Computed values

According to r²SCAN+D3(BJ), ordered MoS<sub>1.25</sub>Se<sub>0.75</sub> (space group P3m1) has a calculated minimum vertical band gap of 0.755 eV. At the LAK level, InF3 (space group R-3c) (started as R-3c) shows a calculated minimum vertical band gap of 5.284 eV. Experimentally, it has a band gap of 8.2 eV. According to PBEsol, ordered Sn<sub>0.5</sub>Ge<sub>0.5</sub>O<sub>2</sub> (space group Cmmm) (+2.25% shear, axes [100] and [001]) has a calculated minimum vertical band gap of 0.961 eV. At the AM05 level, PbHfO<sub>3</sub> (space group P4mm) shows a calculated minimum vertical band gap of 2.635 eV. As measured, PbHfO3 (perovskite, Pbam) has a band gap of 3.4 eV (optical measurement). At the HSE06 level, B2NP (space group P3m1) shows a calculated minimum vertical band gap of 1.953 eV. According to GW (G0W0@PBE), ordered MoSe<sub>0.5</sub>Te<sub>1.5</sub> (space group P3m1) (remark: doubtful) has a calculated minimum vertical band gap of 1.304 eV. At the PBE level, CsPbF<sub>3</sub> (space group Pm-3m) (at the lattice parameters of CsCaF<sub>3</sub>) shows a calculated minimum vertical band gap of 1.964 eV. At the PBE level, Sr2AlSbO6 (space group Fm-3m) (at 10 GPa) shows a calculated minimum vertical band gap of 2.498 eV. At the r2SCAN level, cubic HfO<sub>2</sub> (9 GPa) shows a calculated minimum vertical band gap of 4.448 eV. When HfO2 (monoclinic, P21/c) at ambient pressure is measured, the smallest direct gap is 5.61 eV (powder, 300 K, diffuse reflectance). According to HSE06@PBE, SnSiC2 (space group P-4m2) (-3% biaxial strain in the (110) plane) has a calculated minimum vertical band gap of 2.768 eV. According to PBEsol, Ge<sub>2</sub>ZrSiO<sub>6</sub> (space group Pmm2) (at the lattice parameters of Ge<sub>2</sub>ZrTiO<sub>6</sub>) has a calculated minimum vertical band gap of 2.218 eV. At the HSE06@PBE level, ZrGeO<sub>4</sub> (space group Cmmm) (4.5 GPa) shows a calculated minimum vertical band gap of 3.326 eV.